DFT results

r2SCAN+rVV10 run on Cs3FeO3 (space group C2/m) finished: atomic volume = 22.7 Å³/atom
r2SCAN+rVV10 run on La2I2Br (space group R-3m) finished: magnetization M = 0.00 μB/atom
r2SCAN+rVV10 run on Cs2Mg(CO3)2 (space group R-3m) finished: ΔEf = -2.04 eV per atom
PBE run on double perovskite LiLa2TaO6 finished: atomic volume = 13.3 Å³/atom
r2SCAN+rVV10 run on TiTa4MoSn2 (space group P-4m2) finished: magnetization M = 0.00 μB/atom
r2SCAN+rVV10 run on Pt2BeI (space group P4/nmm) finished: ΔEf = -0.33 eV per atom
r2SCAN run on CsF3 (space group Pnnm) finished: ΔEf = -1.55 eV per atom
HSE06 run on Li4MgP2 (space group R-3m) finished: computed minimum direct energy gap = 2.07 eV
r2SCAN run on LiMoO2 (space group C2/m) finished: crystal density = 6.14 g/cm^3, energy above the convex hull of competing phases = 21 meV atom⁻¹, energy of cohesion = 5.31 eV per atom, total DOS at the Fermi energy = 0.11 per eV per atom
HSE06 run on NaMnF5 (space group Immm) finished: atomic volume = 14.0 Å³/atom
HSE06 run on ordered PbTe0.5Se0.5 (space group R-3m) finished: computed band gap Eg = 0.95 eV [experiment: PbTe0.5Se0.5 (alloy, Fm-3m): band gap 0.3 eV (300 K, optical gap)]
r2SCAN run on RbCeGa8 (space group I41/amd) finished: ΔEf = -0.33 eV per atom
r2SCAN+rVV10 run on Nb2O2BrF5 (space group P1) finished: computed energy gap of a single layer in vacuum = 2.01 eV
G0W0 from r2SCAN run on Li3TaO4 (space group Pmn21) finished: computed difference between the direct and fundamental G0W0 band gaps without excitonic effects = 0.23 eV
r2SCAN+rVV10 run on Ag2Pb2O3 (space group P-1) finished: ΔEf = -0.74 eV per atom
r2SCAN+rVV10 run on NaCuHf2Se5 (space group Cmcm) finished: crystal density = 6.74 g/cm^3, energy above the convex hull of competing phases = -4 meV atom⁻¹, energy of cohesion = 4.91 eV per atom